Computed values

| Formula | Space group | Case | experiment | Functional | Result |
|---|---|---|---|---|---|
| W3MoS4Te4 | Pm | neutral vacancy on the S sublattice (site 4 of 4), relative to the pure elements, supercell of 24 atoms | - | r2SCAN+D3(BJ) | defect formation enthalpy ΔH_f 2.69 eV |
| face-centered cubic Ag | - | - | volume = 16.87 Å³/atom (diffraction) | DFT-LDA | V/N 16.1 Å³ per atom |